LDA predicts that the (110) surface of iridium cobalt cadmium silicide (IrCoCdSi) (space group P4mm, no. 99) (4.0 Å slab) has a magnetic moment per atom of 0.3 μ_B/atom.
PBEsol predicts that the (11-20) InGaPSb surface (space group P3m1, no. 156) (8.4 Å slab) has an electron affinity χ of 3.9 eV.
PBE gives the (100) surface of nickel gallium antimonide (Ni$_2$GaSb) (space group Pmn2$_1$, no. 31) (5.5 Å slab) (remark: doubtful: it includes the strain energy of another functional's geometry) a γ$_{surf}$ of 1.1 J/m².
PBE gives zinc-site antimony ($\mathrm{Sb_{Zn}}$) in wurtzite zinc monoselenide (substituted fraction x = 1/18) (remark: doubtful) a total spin magnetic moment of the cell of 0.381 Bohr magnetons and a maximum local spin moment of 0.089 Bohr magnetons.
PBE gives a neutral As vacancy (site 3 of 7) in GaAl6As7 (space group Cm) (42-atom cell, from the pure elements) a formation energy of 4.0 eV.
PBEsol gives the (110) thorium disilicide surface (space group I4$_1$/amd, no. 141) (7.2 Å slab) a DOS near E$_F$ (about ±0.2 eV) of 0.528 states/eV per atom.
MACE-MPA-0 (machine-learned potential) gives selenium-site bromine ($\mathrm{Br_{Se}}$) in MgZnSSe (space group Pmm2, no. 25) (substituted fraction x = 1/8) a substitutional energy of 0.0 eV.
r2SCAN+D3(BJ) predicts that 4H(b)-tantalum(IV) selenide has an a-axis length of 3.470 Å and a c-axis lattice parameter of 25.19 Å. In the lab, it shows a = 3.46, c = 25.188 Å (4Hb).
r2SCAN+D3(BJ) predicts that an atomically thin sheet of lithium bismuth chloride (LiBiCl$_4$) (space group C2/m, no. 12) (1L) has a calculated band gap E$_g$ of 3.3 eV.
SevenNet-0 (machine-learned potential) predicts that the (100) gamma-CuTi-type TiAg surface (7.3 Å slab) has a γ$_{surf}$ of 1.4 J/m².
PBE gives the neutral sulfur self-interstitial ($\mathrm{S_{i}}$) in cadmium zinc sulfide (Cd$_6$ZnS$_7$) (space group P1, no. 1) (28-atom supercell, referenced to the pure elements) (remark: doubtful: it includes the strain energy of another functional's geometry) a formation energy of 2.0 eV.
r2SCAN+D3(BJ) predicts that the (10-10) In$_6$SbAs$_2$P$_3$ surface (space group P31m, no. 157) (13.0 Å slab) has a γ$_{surf}$ of 0.7 J/m².
vdW-DF-cx predicts that Ga$_2$Al$_2$AsSb$_3$ (space group Cm, no. 8) has a ΔH$_f$ of -0.2 eV/atom.
r2SCAN gives the (100) surface of Sr2Ca2Bi2O (space group Imm2) (9.6 Å film) an IP of 3.0 eV.
PBE gives a (0001)-cut slab of tungsten silicide (~9 Å thick, outermost W replaced by V) a DOS near E$_F$ (about ±0.2 eV) of 0.583 states/eV per atom, a near-E$_F$ spin polarization of -23.24 % and a maximum local spin moment of 0.760 Bohr magnetons.
PBE predicts that the (001) surface of potassium nickel sulfide (KNiS$_2$) (space group C2/c, no. 15) (10.2 Å slab) has a ⟨d$_{NN}$⟩ of 2.378 Å, a film thickness measured between the outermost atomic centers of 9.475 Å and a separation of the closest pair of atoms of 2.053 Å.
r2SCAN predicts that oxygen-site chlorine ($\mathrm{Cl_{O}}$) in indium aluminum oxide (InAlO$_3$) (space group R-3, no. 148) (substituted fraction x = 1/24) has an a-axis length of 5.171 Å, a c-axis lattice parameter of 14.32 Å, an average nearest-neighbor distance at the 3-coordinate dopant site of 2.346 Å and a relative variation of the volume per atom of 4.229 %.
PBEsol predicts that lanthanum yttriate (space group P2$_1$/m, no. 11) has an a-axis length of 5.858 Å, a unit-cell parameter b of 3.757 Å, a c-axis lattice parameter of 6.618 Å, a mass density of 6.290 g/cm^3, a ⟨d$_{NN}$⟩ of 2.273 Å and a β (conventional cell) of 90.67 °.
HSE06 predicts that tantalum-site hafnium ($\mathrm{Hf_{Ta}}$) in ditantalum pentoxide (space group Pmmn, no. 59) (Hf doping level: 25%) has a calculated maximum bandgap in the neighbourhood of the Fermi energy of 2.197 eV, a calculated HOMO-LUMO energy gap ΔE$_{HL}$ of 0.000 eV and a maximum local spin moment of 0.291 Bohr magnetons. In the lab, undoped Ta2O5 (phase not stated) shows a band gap of 3.9 eV.
PBE0 gives Li2CuW2O8 (space group P-1) a calculated band gap E$_g$ of 4.2 eV.
PBE0@PBE gives the (010) Al$_2$GeSiO$_7$ surface (space group Cm, no. 8) (7.8 Å slab) an electron affinity χ of 3.5 eV.
PBEsol predicts that the (10-11) surface of hexagonal diamond Sn (space group P63/mmc) (8.8 Å film, hydrogen-capped) has a γ (relative to bulk and molecular H$_2$) of 0.508 J/m².
MACE-MPA-0 (machine-learned potential) predicts that the (11-20) surface of HfMoCN (space group P3m1) (9.0 Å film) has a γ$_{surf}$ of 2.1 J/m².
PET-OMat-S (machine-learned potential) predicts that Mg$_4$Si$_3$GeN$_8$ (space group P1, no. 1) has a volume per atom of 11 Å³/atom.
LDA predicts that O substituting for N (next to 3 Al and 1 Ga) in InGa2Al2N5 (space group R3m) (20% O) has a calculated HOMO-LUMO energy gap ΔE$_{HL}$ of 0.000 eV.
PBE gives Cd$_3$HgSTe$_3$ (space group Pm, no. 6) a calculated HOMO-LUMO energy gap ΔE$_{HL}$ of 0.000 eV.
PBE gives In6PtGe2O9 (space group Fm-3m) an a-axis length of 10.24 Å. When it is measured, a = 10.06 Å (single crystal, diffraction).
PET-OMAD-S (machine-learned potential) gives the (010) PbSiGe$_2$ surface (space group Cm, no. 8) (6.3 Å slab) a γ$_{surf}$ of 0.6 J/m².
rev-vdW-DF2 gives HfZrTiS6 (space group R3, No. 146) a directionally averaged hole effective mass (harmonic mean) of 0.653 m0.
PBE+D3(BJ) predicts that InSbTe$_3$ (space group P-1, no. 2) has a DOS near E$_F$ (about ±0.4 eV) of 0.380 states/eV per atom.
PBE+D3 predicts that the (010) In$_2$AlAs$_2$Sb surface (space group Imm2, no. 44) (8.6 Å slab) has an IP of 4.6 eV.
PBEsol gives the (110) surface of zinc-blende GaSb (space group F-43m) (8.6 Å film) an IP of 4.5 eV. As measured, the (110) surface of GaSb (F-43m) has an ionisation energy of 4.76 eV (single crystal, (110) face, photoelectric threshold).